{"compound": "hexagonal CaTi16C8As7", "space_group": "P-6m2, #187", "method": "r2SCAN", "K0 [GPa]": 158}
{"compound": "hexagonal Li4MgSi", "space_group": "P6/mmm, #191", "method": "r2SCAN", "K0 [GPa]": 35}
{"compound": "Sr3Ta6Si4O26", "space_group": "P-62m", "method": "r2SCAN", "K0 [GPa]": 95}
{"compound": "hexagonal TaBeB", "space_group": "P-6m2, #187", "method": "r2SCAN", "K0 [GPa]": 255}
{"compound": "CsPI3", "space_group": "P21/c", "method": "r2SCAN+rVV10", "K0 [GPa]": 10}
{"compound": "Ca2Rh3Ga9", "space_group": "C2/c", "method": "r2SCAN", "K0 [GPa]": 107}
{"compound": "SrMg3In2", "space_group": "P6/mmm", "method": "r2SCAN+rVV10", "K0 [GPa]": 39}
{"compound": "orthorhombic SmVO3", "space_group": "Pnma, #62", "method": "r2SCAN+U+rVV10", "K0 [GPa]": 203}
{"compound": "orthorhombic Y4Sb3Se", "space_group": "Cmmm, #65", "method": "PBEsol", "K0 [GPa]": 69}
{"compound": "orthorhombic Sc2AsS", "space_group": "Pnma, #62", "method": "r2SCAN", "K0 [GPa]": 94}
{"compound": "monoclinic LiCa3Sn3", "space_group": "C2/m, #12", "method": "r2SCAN+rVV10", "K0 [GPa]": 40}
{"compound": "orthorhombic MgIrIn", "space_group": "Pmmm, #47", "method": "r2SCAN", "K0 [GPa]": 108}
{"compound": "Li2Mn2(PO4)3", "space_group": "P21/c", "method": "r2SCAN+U", "K0 [GPa]": 71}
{"compound": "palladseite (Pd17Se15)", "method": "r2SCAN", "K0 [GPa]": 109}
{"compound": "orthorhombic RaBa(O2)2", "space_group": "Cmmm, #65", "method": "r2SCAN+rVV10", "K0 [GPa]": 79}
{"compound": "orthorhombic Bi2Fe4O9", "space_group": "Pbam, #55", "method": "r2SCAN+rVV10", "K0 [GPa]": 92, "experiment": "bulk modulus = 74 GPa (X-ray diffraction in a diamond anvil cell)"}